Q: What does r2SCAN+D3(BJ) give for monoclinic C6Cl2N2S4 [P21/c, No. 14] (at p = 4 GPa)?
A: The lattice constant a is 3.509 Å, the lattice constant b is 7.513 Å, the lattice constant c is 15.20 Å, the density is 2.509 g/cm³, the mean distance to the nearest neighbour is 1.486 Å and the shortest distance from Cl to its first shell of neighbours is 1.702 Å.
In the lab, C6Cl2N2S4 (P21/c) shows a = 3.85, b = 7.958, c = 15.528 Å (293 K, X-ray diffraction, on the paper's own axes).

Task: estimate the DFT-r2SCAN result for BaAl2ZrO6 [P21/c] (at 10 GPa).
Answer: lattice constant a 5.347 Å, lattice constant b 5.091 Å, lattice constant c 10.39 Å, density 4.934 g/cm³, mean distance to the nearest neighbour 1.845 Å and shortest distance from Zr to its first shell of neighbours 1.986 Å

Task: estimate the DFT-HSE06 result for sanmartinite (ZnWO4).
Answer: lattice constant a 4.704 Å, lattice constant b 5.743 Å, lattice constant c 4.930 Å, density 7.812 g/cm³, mean distance to the nearest neighbour 1.870 Å and β of the conventional cell 90.76 °
Experiment gives it a = 4.693, b = 5.721, c = 4.928 Å (diffraction, on the paper's own axes) and a density of 7.872 g/cm³ (sanmartinite, X-ray density).

Q: What does DFT-r2SCAN give for In2GeS [Pmn21] (at 1.5 GPa)?
A: The lattice constant a is 4.382 Å, the lattice constant b is 8.524 Å, the lattice constant c is 5.810 Å, the density is 5.116 g/cm³, the mean distance to the nearest neighbour is 2.574 Å and the shortest distance from S to its first shell of neighbours is 2.597 Å.

Q: What does DFT-r2SCAN give for tetragonal AgPbSeF [P4/nmm, No. 129]?
A: The lattice constant a is 4.127 Å, the lattice constant c is 9.520 Å, the density is 8.459 g/cm³ and the mean distance to the nearest neighbour is 2.665 Å.

Task: estimate the DFT-r2SCAN result for cubic Pd3PtCu4 [Im-3m, No. 229].
Answer: lattice constant a 5.964 Å, density 12.03 g/cm³ and mean distance to the nearest neighbour 2.582 Å

Q: What does DFT-r2SCAN give for monoclinic Sc4ZrS [C2/c, No. 15] (at p = 1 GPa)?
A: The lattice constant a is 15.16 Å, the lattice constant b is 5.900 Å, the lattice constant c is 6.337 Å, the density is 3.685 g/cm³, the mean distance to the nearest neighbour is 2.611 Å and the shortest distance from S to its first shell of neighbours is 2.470 Å.

Q: What does DFT-r2SCAN give for tetragonal KScPb2O6 [P4/mmm, No. 123] (at p = 6 GPa)?
A: The lattice constant a is 4.058 Å, the lattice constant c is 8.404 Å, the density is 7.133 g/cm³, the mean distance to the nearest neighbour is 2.220 Å and the mean distance from the Pb site to its 6 nearest neighbours is 2.099 Å.